- hexagonal NiSe in P63/mmc, #194: r²SCAN+rVV10 atomic volume 15.9 Å^3/atom [observed: volume 15.51 Å³/atom (diffraction)]
- ZnB4Sb3 in P1, #1: r²SCAN+rVV10 atomic volume 17.9 Å^3/atom
- AlRuO3 in C2/m, #12: DFT-r2SCAN atomic volume 10.5 Å^3/atom
- YMn4C3 in P4/mmm: DFT-r2SCAN atomic volume 11.0 Å^3/atom
- ordered Ba0.6Ca0.4O in Cm, #8: DFT-r2SCAN atomic volume 18.3 Å^3/atom
- HfMnSn2 in I4/mmm, #139: DFT-r2SCAN atomic volume 20.8 Å^3/atom
- HgBe3O4 in P1, #1: r²SCAN+rVV10 atomic volume 9.3 Å^3/atom
- In2N in P42/nmc, #137: DFT-r2SCAN atomic volume 18.9 Å^3/atom
- MnRuO3(SO4) in P-1, #2: r²SCAN+U+rVV10 atomic volume 11.5 Å^3/atom
- MgScZrN3 in Imm2, #44: DFT-r2SCAN atomic volume 11.4 Å^3/atom
- GaMoO3 in R-3, #148: DFT-HSE06 atomic volume 10.8 Å^3/atom
- Na6Mn2GaO3F7 in P3m1, #156: r²SCAN+U atomic volume 12.5 Å^3/atom
- Mn4AlW2SiO12 in P-1, #2: r²SCAN+U atomic volume 10.0 Å^3/atom
- LiCuO2 in I41/a, #88: r²SCAN+U atomic volume 9.1 Å^3/atom
- Zn2Ga3Ge5 in P-3m1: DFT-r2SCAN atomic volume 20.4 Å^3/atom
- Cu2AuGe in P4/mmm, #123: DFT-r2SCAN atomic volume 14.4 Å^3/atom
- BeAlAsTe in P3m1, #156: r²SCAN+rVV10 atomic volume 22.7 Å^3/atom
- CsLi3TiS4 in P-1: HSEsol atomic volume 22.2 Å^3/atom
- In2CrO3 in P63/mcm, #193: r²SCAN+U atomic volume 14.3 Å^3/atom
- Sr2Y2Se5 in C2/m, #12: DFT-r2SCAN atomic volume 30.8 Å^3/atom
- AlCrO4F in P4122, #91: r²SCAN+rVV10 atomic volume 12.1 Å^3/atom
- AlSi2Bi in C2/m, #12: r²SCAN+rVV10 atomic volume 23.1 Å^3/atom
- ErFe3N4 in I-42m: DFT-r2SCAN atomic volume 10.6 Å^3/atom
- Al2SnSi2 in P2, #3: DFT-r2SCAN atomic volume 20.7 Å^3/atom
- MoSe in C2/m, #12, treated as non-magnetic: r²SCAN+rVV10 atomic volume 20.8 Å^3/atom
- ZnAlN in Pm, #6: DFT-r2SCAN atomic volume 12.1 Å^3/atom
- FeCrTe5 in Pmm2: r²SCAN+rVV10 atomic volume 26.6 Å^3/atom
- LiBe4H5(BH4)4 in P-4, #81: DFT-HSE06 atomic volume 11.3 Å^3/atom
- Zn4B6O13 in I-43m, #217: DFT-r2SCAN atomic volume 9.1 Å^3/atom [observed: volume 9.07 Å³/atom (5 K, diffraction)]
- YGaO3 in C2/c, #15: DFT-r2SCAN atomic volume 13.3 Å^3/atom
- Th2Mn2In in Cmmm: DFT-r2SCAN atomic volume 24.4 Å^3/atom
- AlBO3 in P-3m1, #164: DFT-r2SCAN atomic volume 8.5 Å^3/atom [observed: AlBO3 (R-3c): volume 7.91 Å³/atom (diffraction)]